First-principles data

crystal  symmetry  system  theory  remark  static k value  experiment
triclinic Mg$_{4}$SiGe$_{3}$N$_{8}$  P1, #1  -  r2SCAN  -  8.6  -
orthorhombic Ca$_{3}$SSe$_{2}$  Immm, #71  -  PBEsol  -  12.1  -
Ba2ZnF6  P-3m1  -1.5% uniaxial strain along [0001]  PBEsol  -  16.2  -
monoclinic Li$_{2}$ZnBrCl$_{3}$  Cm, #8  -  r2SCAN  -  4.8  -
monoclinic MgCd$_{2}$HgS$_{4}$  Pm, #6  uniaxial strain ε = -2.4% along [001]  PBEsol  doubtful  10.4  -
Li2ScGaTe4  I-4  -  r2SCAN  -  8.8  -
orthorhombic BaMgS$_{2}$  Pnma, #62  -  PBEsol  -  12.1  -
monoclinic B$_{3}$AsPSb  Cm, #8  -  PBEsol  doubtful  10.9  -
zinc-blende aluminum phosphide  -  uniaxial strain ∥ [111]: +3.6%, transverse dimensions constant  r²SCAN+D3(BJ)-ATM  -  9.7  unstrained AlP (F-43m): static permittivity = 9.8 (compilation)
tetragonal AcZn$_{2}$PN$_{4}$  I$\bar{4}$2m, #121  (100) biaxial strain, ε = +2.25%  PBEsol  -  17.9  -
rhombohedral Na$_{2}$CaGeCl$_{6}$  R3, #146  at 1 GPa  PBEsol  -  10.7  -
rhombohedral CsRbSn$_{2}$O$_{3}$  R$\bar{3}$m, #166  at 6 GPa  r2SCAN  doubtful  8.5  -